Computed values

PBE+D3 gives magnesium chromite (MgCr₂O₄) [Fd3̄m] a heat of formation of -2.2 eV atom⁻¹. When it is measured, the formation enthalpy is -2.641 eV/atom (298 K).
BLYP gives rhombohedral silver tantalate [R3c] a heat of formation of -2.1 eV atom⁻¹.
OFR2 gives sodium magnesium fluoride (NaMgF₃) [Pnma] a heat of formation of -3.2 eV atom⁻¹. As measured, it has a formation enthalpy of -1716 kJ/mol (298 K).
vdW-DF-cx predicts that L12 NbRh₃ has a heat of formation of -0.5 eV atom⁻¹.
r²SCAN, corrected for spin-orbit coupling gives Ga₂SnGeS₆ [Fdd2] a heat of formation of -0.6 eV atom⁻¹.
RPBE predicts that pyrite-type silicon diphosphide [Pa3̄] has a heat of formation of -0.1 eV atom⁻¹.
RPBE gives grossite CA2 a heat of formation of -2.9 eV atom⁻¹. Experimentally, it has a formation enthalpy of -950.7 kcal/mol (298 K).
r²SCAN gives rock-salt lithium bromide a heat of formation of -1.7 eV atom⁻¹. In experiments on LiBr (Fm-3m), the formation enthalpy is -83.9 kcal/mol, or -1.82 eV/atom (NaCl type, 298 K).